Compound, Symmetry, Case, Theory, Remark, Electron effective mass [m₀], experimental value
orthorhombic Ti3GeO8, Cmmm, -, GGA-PBE, -, 0.86, -
NaSr2O6Br, Fm-3m, -, SCAN, -, 0.53, -
rock-salt AgBr, Fm-3m, -0.5% biaxial strain in the (111) plane, PW91, -, 0.19, unstrained AgBr (Fm-3m): electron mass = 0.215 m_e
InGaSe2, -, freestanding sheet, GGA-PBEsol, -, 0.15, -
orthorhombic YAlO3, Imma, uniaxially strained by -2.25% along [100], r²SCAN, -, 0.79, -
monoclinic MgHfSi2O7, C2, uniaxially strained by -1.5% along [010], GGA-PBE, -, 0.59, -
rhombohedral InAl4P5, R3m, "uniaxially strained by -3% along [0001], zero transverse strain", SCAN, -, 0.34, -
trigonal CdMgSSe, P3m1, -, PBE+D4, -, 0.16, -
orthorhombic In2AlN3, Cmc21, under biaxial strain of +1.5% in the (100) plane, PBEsol+D3, -, 0.10, -
tetragonal Cs3CdCl5, I4/mcm, -, GGA-PBE, -, 0.54, -
monoclinic Ga5As3Sb2, Cm, "(001)-plane biaxial strain: -3.6%, cell clamped out of plane", GGA-PBEsol, doubtful, 0.04, -
InAl2F9, P4/mmm, at 3 GPa, GGA-PBEsol, -, 0.66, -
Li2PbMgP2O8, P-3, +0.8% uniaxial strain along [11-20], GGA-PBE, doubtful, 0.72, -
cubic Pb2HfTiO6, Fm-3m, -, r²SCAN, doubtful, 0.85, -
orthorhombic MgInGaO4, Imma, -, DFT-LDA, -, 0.26, -
lonsdaleite Si, -, uniaxially strained by +0.8% along [0001], rSCAN, -, 0.27, unstrained Si (phase not stated): electron mass = 0.19 m_e (smallest effective mass)
rhombohedral AgAuReCl6, R3, -, PW91, doubtful, 1.06, -
monoclinic NiPS3, C2/m, under biaxial strain of +1% in the (001) plane, rev-vdW-DF2, doubtful, 1.24, -
trigonal La2YScO6, P3m1, -, SCAN, -, 1.30, -
triclinic Li3ScAs2Mo2O14, P-1, at the lattice parameters of Li3AlAs2Mo2O14, GGA-PBE, doubtful, 3.05, -
Zn2SnGeN4, Pc, +0.75% uniaxial strain along [001], GGA-PBE, doubtful: the differences between the cells may be largely numerical noise or rounding, 0.09, -
hexagonal LuGaO3, P63/mmc, -, LAK, -, 0.36, -
monoclinic Ga3AlP3As, Cm, "(001)-plane biaxial strain: +3%, cell clamped out of plane", GGA-PBE, -, 0.08, -
HfZr2TiO8, I-42m, +0.5% uniaxial strain along [110], GGA-PBEsol, doubtful, 2.90, -